| formula | symmetry | case | observed | method | result |
|---|---|---|---|---|---|
| SnSi7 | P3m1, no. 156 | - | - | PBEsol | calculated band gap Eg 0.0 eV |
| M'-yttrium orthotantalate | P2/c, no. 13 | (001) biaxial strain, ε∥ = +1.6%, ε⊥ = 0 | unstrained YTaO4 (P2/c): band gap = 5.1 eV (powder, absorption edge and luminescence excitation) | PBE | calculated band gap Eg 4.1 eV |
| Mo2Ti5C3N4 | Cm, no. 8 | - | - | LDA | near-Fermi-level density of states (DOS, window half-width ≈ 0.4 eV) 0.416 states/eV per atom |
| rhombohedral potassium metaniobate | - | - | - | GW (G₀W₀@PBEsol) | calculated band gap Eg 3.5 eV |